Within a Pourbaix diagram (r2SCAN, with tabulated energies of ions and oxides), Cl1 O8 Pr3 Si2 (space group C2/c, no. 15) is found to have a log10 of its solubility in mol/kg at pH 13 and 1 V of 0.00.